CsCl-type PrMg: theory against experiment

### Volume
| source | value | notes |
|---|---|---|
| expt. | 29.61 Å³/atom | diffraction |
| expt. | 29.21 Å³/atom | diffraction |
| r²SCAN | 30.16 Å³/atom | calculated |

### Formation energy
| source | value | notes |
|---|---|---|
| expt. | -34.3 kJ/mol, or -0.178 eV/atom | formation enthalpy |
| r²SCAN | -0.129 eV/atom | calculated |